{"compound": "AsBiLa4Sb2", "space_group": "#10", "method": "PBEsol", "Debye temperature from elastic wave velocities [K]": 224.5}
{"compound": "CdS", "space_group": "R3m", "method": "rev-vdW-DF2", "cell volume per atom [A^3/atom]": 26, "measured": "CdS (F-43m): volume = 24.81 Å³/atom (diffraction)"}
{"compound": "D022 Ni3V", "method": "MACE-MPA-0 (machine-learned potential)", "cell volume per atom [A^3/atom]": 11, "measured": "volume = 11.14 Å³/atom (diffraction)"}
{"compound": "scandium indium aluminum nitride (Sc2InAl2N5)", "space_group": "#160", "method": "r2SCAN+D3(BJ)", "calculated lowest direct bandgap [eV]": 2.075}
{"compound": "NaAgGe2H6", "space_group": "Pm", "method": "HSE06", "calculated energy gap [eV]": 2.6}
{"compound": "gallium aluminum arsenide (GaAl3As4)", "space_group": "#156", "method": "PBEsol", "cell volume per atom [A^3/atom]": 23}
{"compound": "A15 Ti3Ir", "space_group": "Pm-3n", "system": "+3.6% biaxial strain in the (001) plane", "method": "HSE06", "min. optical phonon freq. at Γ (imag. as negative) [cm⁻¹]": 86.30}
{"compound": "Pt3B2", "space_group": "R-3c", "method": "r²SCAN", "calculated energy gap [eV]": 0.0}